DFT results

## Pb2ZrSnO6 in R3m, rhombohedral, at 7.5 GPa
PET-OMAD-S (machine-learned potential) results
volume: 13.4 Å³ per atom

## KTaO3 in Pm-3m, cubic, +2.4% biaxial strain in the (111) plane, other dimensions held
r2SCAN results
remark: without LO-TO splitting
highest zone-center phonon frequency: 486 cm⁻¹
expt.: unstrained KTaO3 (Pm-3m): highest zone-centre phonon 543 cm⁻¹ (powder, 300 K, infrared reflectivity)

## AlBN2 in Cm, monoclinic, +0.5% biaxial strain in the (001) plane
PET-OMat-S (machine-learned potential) results
energy relative to the unstrained cell: 0.679 meV/atom
mean in-plane stress, positive in tension: 2.468 GPa

## Sr6Mn2Mo3O18 in P1, triclinic
PBE+U results
formation energy: -2.68 eV per atom

## NaSb in Fd-3m, cubic
PBE results
formation energy: -0.15 eV per atom
expt.: NaSb (monoclinic, P21/c): formation enthalpy -15.8 kcal/mol (298 K)

## CsBiO2 in R-3m, rhombohedral
MACE-MPA-0 (machine-learned potential) results
formation energy: -1.35 eV per atom

## ordered ZnS0.5Se0.5 in R-3m, rhombohedral
PBE+D3(BJ) results
density of states within about 0.2 eV of the Fermi level: 0.208 states/eV per atom
mean Fermi velocity: 3.974 10⁵ m/s

## gamma-Ni
PBE results
volume: 10.9 Å³ per atom
expt.: volume 10.94 Å³/atom (293 K, diffraction)

## LiAuSb in P4/nmm, tetragonal, -3% biaxial strain in the (100) plane
SCAN results
density of states within about 0.2 eV of the Fermi level: 0.471 states/eV per atom

## ε-FeSi in P2_13, cubic, at 6 GPa
PBE results
volume: 10.8 Å³ per atom

## ZrS2 in P4_2/nmc, tetragonal
r2SCAN results
volume: 20.8 Å³ per atom

## Ga2Sb2SeS2Te3, sheet
PBEsol results
computed band gap: 0.00 eV

## Y2TaNbO8 in P-4m2, -1.5% biaxial strain in the (100) plane, other dimensions held
PET-MAD-S 1.6 (machine-learned potential) results
energy relative to the unstrained cell: 8.444 meV/atom
mean in-plane stress, positive in tension: -6.305 GPa

## AgAu2 in Immm, orthorhombic
revPBE results
density of states within about 0.2 eV of the Fermi level: 0.257 states/eV per atom
mean Fermi velocity: 12.34 10⁵ m/s

## Zn2AsI in R3m
HSE06 results
computed smallest direct gap: 1.184 eV

## ordered W0.5Mo0.5S2, freestanding sheet, +1% uniaxial strain in its plane, at right angles to a shortest lattice vector
LDA results
electron affinity: 4.31 eV

## PtIn4 in Im-3m
PBEsol results
remark: doubtful
volume: 24.8 Å³ per atom

## Pb2TeS in R-3m
PBEsol results
formation energy: -0.44 eV per atom

## ordered Ga0.5Al0.5N in Pmmn, orthorhombic
PBEsol results
density: 5.846 g/cm³
mean distance to the nearest neighbour: 2.041 Å
lattice constant a: 2.927 Å
lattice constant b: 4.131 Å
lattice constant c: 5.861 Å
mean distance from the Ga site to its 6 nearest neighbours: 2.093 Å

## In3AlB2N6 in Amm2, orthorhombic
rev-vdW-DF2 results
volume: 13.5 Å³ per atom

## ordered Sc0.5In0.5N in P4/mmm, tetragonal, +1.2% uniaxial strain along [110]
LDA results
lowest optical phonon at the zone centre (negative if imaginary): 141.1 cm⁻¹

## ordered Mg0.5Zn0.5O in P-4m2, tetragonal, +1.2% biaxial strain in the (100) plane
PBE results
lattice constant c: 4.605 Å
density: 4.058 g/cm³
mean distance to the nearest neighbour: 1.999 Å
shortest distance from Zn to its first shell of neighbours: 2.018 Å
longest distance from Zn to its first shell of neighbours: 2.023 Å
strain normal to the (100) plane: -0.935 %

## ordered In0.25Al0.75As in R3m, rhombohedral, +1.6% biaxial strain in the (0001) plane
PBE results
hole mass (harmonic mean over directions): 0.160 m_e
energy relative to the unstrained cell: 5.247 meV/atom
mean in-plane stress, positive in tension: 2.069 GPa

## ZnCr2O2Se2 in Cm, monoclinic, spins ferromagnetic
PBEsol results
largest spin moment on one atom: 2.498 μB